Simulation summary

Compound & Symmetry & System & Functional & Remark & Result & experiment \\
\hline
copper selenophosphate & No. 215 & - & HSE06 & doubtful & calculated minimum direct band gap 0.701 eV & Cu3PSe4 (Pmn21): band gap 1.4 eV (powder, 295 K, diffuse reflectance) \\
CdHgSTe & No. 25 & (001)-plane biaxial strain: -0.8% & PBEsol0 & doubtful: the run may have ended in a false, metastable or unconverged electronic or spin state & calculated minimum direct band gap 0.211 eV & - \\
K2NaH2F & Cm & - & DD-RSH-CAM & - & calculated minimum direct band gap 6.834 eV & - \\
In2SnBr2I2 & C2/m & - & LDA & - & calculated minimum direct band gap 1.143 eV & - \\
SrAl4S7 & No. 15 & uniaxial strain ε = -1% along [010] & HSE06 & - & calculated minimum direct band gap 3.880 eV & - \\
Bi4P2Se3 & No. 164 & - & TASK & - & calculated minimum direct band gap 1.019 eV & - \\
ordered Al0.4Sc0.6N & No. 12 & - & HSE06 & - & calculated minimum direct band gap 2.580 eV & - \\
RbKCdTe2 & No. 119 & - & DD-r²SCANH & - & calculated minimum direct band gap 1.673 eV & - \\
ordered MgS0.6Se0.4 & No. 8 & (001)-plane biaxial strain: +1.2% & AK13 & - & calculated minimum direct band gap 5.571 eV & - \\
Al2Se5 & No. 87 & (001)-plane biaxial strain: +1%, cell clamped out of plane & HSE06 & - & calculated minimum direct band gap 2.546 eV & - \\
cubic BAs & F-43m & - & HISS & - & calculated minimum direct band gap 4.581 eV & smallest direct gap 4.12 eV (zinc blende, 300 K, spectroscopic ellipsometry) \\
YSbO2F2 & No. 115 & - & HSE06 & - & calculated minimum direct band gap 3.667 eV; 50th-percentile optical transition energy 7.899 eV & - \\
YSc6AlN8 & Cmmm & - & GW (G₀W₀@HSE06) & - & calculated minimum direct band gap 1.228 eV & - \\
K2PtSe2 & No. 71 & +0.75% shear, axes [100] and [010] & DD-PBE0 & - & calculated minimum direct band gap 2.826 eV & - \\
Rb3LuCl6 & R-3 & - & HSE06 & doubtful: two programs disagree under PBEsol & calculated minimum direct band gap 6.487 eV & - \\
Rb2NaAuO & No. 123 & - & SCAN0 & - & calculated minimum direct band gap 2.619 eV & - \\
BeGeN2 & I-42d & +0.8% biaxial strain in the (001) plane & TM & - & calculated minimum direct band gap 3.171 eV & unstrained BeGeN2 (Pmc21): band gap 4.9 eV (powder, diffuse reflectance) \\
PtPbF6 & No. 148 & - & r2SCAN & - & calculated minimum direct band gap 2.978 eV & - \\
boron monoselenide & No. 164 & same cell size and shape as BS & LDA & - & calculated minimum direct band gap 3.203 eV & - \\
SrGa4O7 & No. 15 & - & LDA & - & calculated minimum direct band gap 2.523 eV & - \\
InAlPBi & No. 115 & - & M06-SX & doubtful: the k-mesh, or the interpolation on it, may be too coarse & calculated minimum direct band gap 0.189 eV & - \\
Cd2Mg2SeTe3 & No. 160 & - & HSE06 & - & calculated minimum direct band gap 1.643 eV & - \\
InAl5P6 & No. 21 & same cell size and shape as InAl5As6 & DD-RSH-CAM & - & calculated minimum direct band gap 2.669 eV & - \\
PbCd4S3Se2 & C2/m & - & r²SCAN0+SOC & - & calculated minimum direct band gap 2.711 eV & - \\
Al2BNP2 & Cm & - & HSE06 & - & calculated minimum direct band gap 1.059 eV & - \\
CdHg2Zn2Se5 & R3m & +1.2% biaxial strain in the (0001) plane & HISS+SOC & - & calculated minimum direct band gap 1.039 eV; E(ε) − E(0) 2.373 meV/atom; mean biaxial stress (tension positive) 1.211 GPa & - \\
anatase (titanium dioxide) & - & uniaxial strain ε = +0.8% along [001] & GLLB-SC & - & calculated minimum direct band gap 4.598 eV & unstrained TiO2 (anatase, I41/amd): smallest direct gap 3.5 eV \\
SnGeSb2S5 & No. 160 & - & HSE03 & doubtful: the gap is so narrow that the bands may be crossed or inverted & calculated minimum direct band gap 0.219 eV & - \\
AlB5P5As & Pm & - & GFN1-xTB (tight binding) & - & calculated minimum direct band gap 0.458 eV & - \\
gallium vanadate & No. 216 & same cell size and shape as AlVO4 & LAK & - & calculated minimum direct band gap 4.428 eV & - \\
ordered BeTe0.75Se0.25 & No. 38 & (010)-plane biaxial strain: +3% & r2SCAN & - & calculated minimum direct band gap 1.957 eV & - \\
silver tetrafluoroborate & No. 63 & same cell size and shape as NaBF4 & DD-RSH-CAM & - & calculated minimum direct band gap 9.561 eV & - \\